DFT results

Q: What does r2SCAN meta-GGA give for Ir2 O6 Y1 (No. 162) (remark: not the ground state)?
A: The mean atomic volume is 12.5 Å³/atom.

Q: What does r2SCAN meta-GGA give for Ge4 Mo1 Si4 W3 (No. 71)?
A: The mean atomic volume is 14.2 Å³/atom.

Q: What does r2SCAN meta-GGA give for AgCuZn2 (I-4m2)?
A: The mean atomic volume is 14.1 Å³/atom.

Q: What does r2SCAN meta-GGA give for Bi4 Cd4 Sc1 Zr3 (No. 121)?
A: The mean atomic volume is 25.5 Å³/atom.

Q: What does DFT (PBEsol) give for In2SbP (P-4m2)?
A: The mean atomic volume is 29.8 Å³/atom.

Q: What does MACE-MPA-0 (machine-learned potential) give for SiGe (C2/m)?
A: The mean atomic volume is 21.7 Å³/atom.

Task: estimate the MACE-MPA-0 (machine-learned potential) result for Ag2 Ga1 S4 Sr1 (No. 121).
Answer: mean atomic volume 22.2 Å³/atom

Task: estimate the r2SCAN meta-GGA result for Ca1 Nb1 O6 V1 (No. 8) (remark: doubtful: the cells may differ in a second way, such as a distortion that only some of them made, so their differences needn't come from the stated change).
Answer: mean atomic volume 13.0 Å³/atom

Task: estimate the HSE06+D3 result for As3 P1 Se6 (No. 8).
Answer: mean atomic volume 24.0 Å³/atom

Task: estimate the r2SCAN meta-GGA result for Cr1 Pd3 Ti4 (No. 123).
Answer: mean atomic volume 15.1 Å³/atom

Task: estimate the DFT (PBEsol) result for Pd3 Pt1 S8 (No. 12).
Answer: mean atomic volume 17.2 Å³/atom

Q: What does EAM (force field) give for Co4Cu5 (I4/mmm)?
A: The mean atomic volume is 11.5 Å³/atom.

Task: estimate the r2SCAN meta-GGA result for Hg2Mo2NiIr3 (I4mm).
Answer: mean atomic volume 15.5 Å³/atom

Q: What does DFT (PBEsol) give for Cl4 H1 Na5 (No. 139)?
A: The mean atomic volume is 20.9 Å³/atom.

Task: estimate the r2SCAN meta-GGA result for Mg1 Se4 Te2 Zn5 (No. 157).
Answer: mean atomic volume 25.3 Å³/atom

Experiment gives Cu1 La1 O3 (P4/mmm) a volume of 11.59 Å³/atom (diffraction).
Task: estimate the r2SCAN+D3(BJ) result for Cu1 La1 O3 (No. 57).
Answer: mean atomic volume 13.7 Å³/atom